Simulation summary

HSE06 run on trigonal Te in #152, (0001)-oriented surface, 11.9-Å-thick slab finished: calculated E_gap = 0.4 eV [measured: bulk Te (P3221): band gap 0.33 eV]
PBE run on BVS4 in #82, (100)-oriented surface, 12.6-Å-thick slab finished: calculated E_gap = 0.0 eV
HSE06@PBE run on HfNF in #2, (001)-oriented surface, 15.9-Å-thick slab finished: calculated E_gap = 3.2 eV
PBEsol run on ordered Sn0.5Si2.5N4 in #6 finished: calculated E_gap = 3.0 eV
LDA run on AgAu in #194 finished: calculated E_gap = 0.0 eV
optB86b-vdW run on SnSiGeN4 in #6 finished: calculated E_gap = 1.8 eV
PBE0@PBE run on GaSb, (10-10) film, approximately 8 Å thick, with As on the outermost Sb sites finished: calculated E_gap = 1.9 eV
PBE run on Hg3In in Pmmn, (100) surface, 11.4 Å film finished: calculated E_gap = 0.0 eV
PBEsol run on Cs2HfS3 in #11, (010)-oriented surface, 5.8-Å-thick slab finished: calculated E_gap = 1.8 eV
HSE06@PBE run on InGaSSe in #8 finished: calculated E_gap = 1.6 eV
HSE06@PBE run on ordered WS1.5Te0.5 in #31 finished: calculated E_gap = 1.1 eV
PBEsol run on Ge2Sb2Te5 in Cm, (010) surface, 6.0 Å film finished: calculated E_gap = 0.5 eV [measured: bulk Ge2Sb2Te5 (hexagonal): optical gap 0.5 eV (indirect, r = 2, approximate, Tauc plot)]
r2SCAN run on MoSi3C4 in #156, (11-20)-oriented surface, 7.7-Å-thick slab finished: calculated E_gap = 0.0 eV
HSE06@PBE run on Sb2STe2 in #160, sheet, N = 2 layers finished: calculated E_gap = 0.6 eV
PBEsol run on SrPbF4 in #166, (11-20)-oriented surface, 8.3-Å-thick slab finished: calculated E_gap = 4.8 eV
PBEsol run on WO3 in P4/nmm finished: calculated E_gap = 0.6 eV [measured: WO3 (monoclinic, P21/c): band gap 2.8 eV]